Simulation summary

r2SCAN+D3(BJ) predicts that VMo₂WS₈ [Imm2, #44] has an enthalpy of formation of -1.0 eV/atom.
r²SCAN gives Hf5AlSiC3 [R3m] an atomic volume of 15 Å³ per atom.
SevenNet-l3i5 (machine-learned potential) predicts that Zr₃C [P6₃22, #182] has a lowest Γ-point phonon frequency excluding acoustic modes (imaginary reported as negative) of 88.99 cm-1.
GLLB-SC gives SnSSe [Cc, #9] an electron band mass of 0.35 m_0.
r²SCAN predicts that cubic TiBaO₃ [Pm3̄m, #221] (relaxed from Pm-3m) has a calculated Eg (direct) of 2.321 eV. Measurements on it find a band gap of 3.41 eV (thermal gap from high-temperature equilibrium conductivity (above 600 C), conductivity minimum vs PO2).
PBEsol gives Bi₄Ba₈OH₂ [I4/mmm, #139] a second-order elastic constant C33 of 66.36 GPa, a second-order elastic constant C44 of 15.54 GPa, a Poisson's ratio (Voigt–Reuss–Hill average) of 0.248, an isotropic aggregate VP of 3.093 km/s, a transverse sound velocity vt of the polycrystalline aggregate of 1.791 km/s and a θD from the mean sound velocity of 182.8 K.
PBEsol gives TiSiO₄ [P2, #3] (+3% [001] uniaxial strain) (remark: without LO-TO splitting) an ω_max(Γ) of 1123 cm-1.
r2SCAN+rVV10 predicts that SnGeSb2Te5 [R3m] has a unit-cell parameter a of 4.276 Å, a unit cell dimension c of 54.25 Å, a ρ of 6.223 g/cm³, a nearest-neighbor distance averaged over all atoms of 2.971 Å, a minimum first-shell distance around Sn of 2.947 Å and a longest center-to-vertex distance in the Sn coordination polyhedron of 2.947 Å. When SnGeSb2Te5 (trigonal, P-3m1) is measured, the density is 6.46 g/cm³ (X-ray density).
PBE gives SnSiGe₂ [P4̄m2, #115] (-3% [100] uniaxial strain) (remark: without LO-TO splitting) an ω_max(Γ) of 366 cm-1.
rev-vdW-DF2 gives SnSb₂Te₄ [R3̄m, #166] (ε_biax = -0.8% in the (0001) plane) an atomic volume of 32 Å³ per atom. In the lab, unstrained SnSb2Te4 (R-3m) shows a volume of 31.94 Å³/atom (diffraction).
GW (G₀W₀@PBE) predicts that AlCl₃ [C2/m, #12] (-1% [010] uniaxial strain) has a calculated Eg (direct) of 7.951 eV.
PBEsol gives Ag₂AsO₃F [C2/c, #15] an arithmetic mean of the Voigt and Reuss shear moduli of 8.45 GPa and a Hill-averaged Young's modulus of 23.92 GPa.
SCAN predicts that ZB InAs has an arithmetic mean of the Voigt and Reuss shear moduli of 26.09 GPa, a Hill-averaged Young's modulus of 68.11 GPa, a second-order elastic constant C11 of 79.77 GPa, a second-order elastic constant C12 of 47.46 GPa, a second-order elastic constant C44 of 35.98 GPa and a Poisson's ratio (Voigt–Reuss–Hill average) of 0.305. In the lab, it shows a shear modulus of 29.5 GPa (isotropic average of measured elastic constants), a Young's modulus of 74 GPa, a C11 of 83.29 GPa (zinc blende, 300 K), a C12 of 45.26 GPa (single crystal, 293 K), a C44 of 39.59 GPa and a Poisson's ratio of 0.3.
PBEsol gives Hg₂SSe [P3m1, #156] an atomic volume of 27 Å³ per atom.
PBE gives WTiN [P31m, #157] (ε_biax = +1.2% in the (0001) plane) a lattice strain Δd/d0 of the (0001) planes of -0.943 %.
PBEsol gives Y₃Ge₆N₁₁ [P4bm, #100] (ε_biax = +0.5% in the (001) plane) a unit-cell parameter a of 10.28 Å, a unit cell dimension c of 5.094 Å, a ρ of 5.281 g/cm³, a nearest-neighbor distance averaged over all atoms of 1.903 Å, a minimum first-shell distance around N of 1.781 Å and a longest center-to-vertex distance in the N coordination polyhedron of 1.868 Å.
PBEsol predicts that Ti₂Y₂O₅S₂ [I4/mmm, #139] (under an applied pressure of 12 GPa) has a calculated Eg (direct) of 0.658 eV. As measured, Ti2Y2O5S2 (I4/mmm) at ambient pressure has a band gap of 1.9 eV.
r²SCAN gives ZrHf₃N₄ [C2/m, #12] (+3% [010] uniaxial strain) an atomic volume of 12 Å³ per atom.
PBEsol predicts that Ti₂CaBaO₆ [P4/mmm, #123] (+0.5% [110] uniaxial strain) has a strain energy per atom of 0.218 meV per atom and a σ (uniaxial, tension positive) of 1.421 GPa.
PET-OMat-S (machine-learned potential) predicts that GaIn₅Sb₆ [Pm, #6] has an arithmetic mean of the Voigt and Reuss shear moduli of 17.77 GPa and a Hill-averaged Young's modulus of 46.40 GPa.
PBEsol predicts that Cd₅SeTe₄ [I4̄, #82] has a mh* (harmonic average over directions) of 0.136 m_0.
GW (G₀W₀@PBE) predicts that Mo2SSe2Te [P3m1] (remark: doubtful) has a calculated band gap of 0.9 eV.
PBE gives NbFeO₄ [Cmmm, #65] (remark: doubtful: it includes the strain energy of another functional's geometry) an enthalpy of formation of -2.0 eV/atom.
PBEsol predicts that Ta2TiVC4 [P2/m] (+1% biaxial strain in the (010) plane) has a unit-cell parameter a of 5.343 Å, a unit-cell edge length b of 3.059 Å, a unit cell dimension c of 5.386 Å, a ρ of 10.19 g/cm³, a nearest-neighbor distance averaged over all atoms of 2.163 Å and a minimum first-shell distance around Ta of 2.192 Å.
PBE gives Zr₃Sr₅Si₈ [C2, #5] an average nearest-neighbor distance at the 7-coordinate Sr site of 3.188 Å.
PBE0@PBE predicts that HfSnO₄ [Cmmm, #65] (using the SnGeO₄ cell parameters) has a calculated Eg (direct) of 5.710 eV.
PBE gives B2 AuLu [Pm3̄m, #221] a unit-cell parameter a of 3.537 Å, a ρ of 13.96 g/cm³ and a nearest-neighbor distance averaged over all atoms of 3.063 Å. Experimentally, it has a = 3.495 Å (diffraction).
HSE06@PBE gives Sn₃SSe₅ [R3, #146] (ε_biax = -0.75% in the (0001) plane) a calculated Eg (direct) of 1.391 eV. In experiments on unstrained Sn3SSe5 (alloy, P-3m1), the optical gap is 1.41 eV (300 K, piezoreflectance).
r²SCAN predicts that Hf₄C₃N [Pm3̄m, #221] has an electronic DOS in a window of about ±0.2 eV centered on the Fermi energy of 0.151 states/eV per atom, an arithmetic mean of the Voigt and Reuss shear moduli of 209.5 GPa, a Hill-averaged Young's modulus of 497.4 GPa, a second-order elastic constant C11 of 562.1 GPa, a second-order elastic constant C12 of 116.1 GPa and a second-order elastic constant C44 of 201.0 GPa.
HSE03 predicts that GaTlZnO₄ [R3m, #160] (-2% [112̄0] uniaxial strain) has a calculated band gap of 1.5 eV.
LDA predicts that Hf2SSe3 [P-3m1] (P-3m1 order with 25% unlike pairs) (remark: doubtful: the gap is so narrow that the bands may be inverted) has an electron band mass of 0.41 m_0.
r²SCAN gives Cd3HgS4 [P3m1] (+2% uniaxial strain along [11-20], other dimensions held) a mh* (harmonic average over directions) of 0.316 m_0, a strain energy per atom of 2.260 meV per atom and a σ (uniaxial, tension positive) of 1.635 GPa.